We ran r²SCAN on K3HCl2 in P-3m1 (+1.5% uniaxial strain along [11-20], other dimensions held) and found that its total energy per atom referenced to zero strain is 0.537 meV atom⁻¹ and its uniaxial stress σ (positive in tension) is 0.396 GPa.
We ran GGA-PBEsol on wurtzite CdSe in P63mc (remark: without LO-TO splitting) and found that its top zone-centre optical mode is 184 cm-1.
We ran r2SCAN+SOC on TaRu5Si4 in No. 123 (+1.5% biaxial strain in the (110) plane) and found that its atomic volume is 13 A^3/atom.
We ran PET-OMat-S (machine-learned potential) on Au3Ag2In in No. 187 and found that its GH is 17.97 GPa, its aggregate Young's modulus Y (VRH) is 50.60 GPa, its C11 is 101.4 GPa, its C12 is 81.93 GPa, its C13 is 80.92 GPa and its C33 is 139.8 GPa.
We ran r2SCAN+rVV10 on V6AlGe in No. 200 (remark: doubtful) and found that its net spin moment is 0.3 Bohr magnetons per atom.
When InScO3 in No. 161 is calculated with DFT-LDA, the bulk modulus B is 190 GPa.
We ran PET-OMat-S (machine-learned potential) on scheelite-type barium tungsten oxide (at 4.5 GPa) and found that its atomic volume is 16 A^3/atom.
When EuAgBi in No. 186 is calculated with mBEEF, the atomic volume is 28 A^3/atom. Experiment gives EuAgBi (P63/mmc) a volume of 27.94 Å³/atom (diffraction).
We ran N12 on Ba2CdB2O6 in No. 12 and found that its ε∞ (isotropic average) is 3.418 and its mean long-wavelength refractive index is 1.849.
When YGa6AlN8 in P-42m is calculated with GGA-PBEsol, the calculated lowest direct band-gap energy E_dir is 2.076 eV.
When Nb2VRh in P4/mmm (+1.5% biaxial strain in the (001) plane) is calculated with PET-OMAD-S (machine-learned potential), the minimum optical phonon frequency ω_min at the Γ point (imaginary modes negative) is 110.2 cm-1.
We ran AM05 on CoNiGe4 in No. 166 (at 7.5 GPa) and found that its electronic density of states near the Fermi level (within about 0.2 eV) is 0.299 states/eV per atom.
When TiNbWAg in Pmmm is calculated with GGA-PBEsol (remark: without LO-TO splitting), the top zone-centre optical mode is 277 cm-1.
We ran LAK on Sc3NiGa3Ge2 in P-62m (remark: doubtful: the cell isn't fully relaxed) and found that its electronic density of states near the Fermi level (within about 0.2 eV) is 0.493 states/eV per atom.
When Cs5AgO2Te in No. 123 is calculated with MACE-MPA-0 (machine-learned potential), the heat of formation is -1.0 eV atom⁻¹.
When La2ScAg3 in No. 123 (on the lattice of Ca2ScAg3) is calculated with r²SCAN, the average nearest-neighbor distance ⟨dNN⟩ is 3.052 Å and the average nearest-neighbor distance at the 14-coordinate La site is 3.390 Å.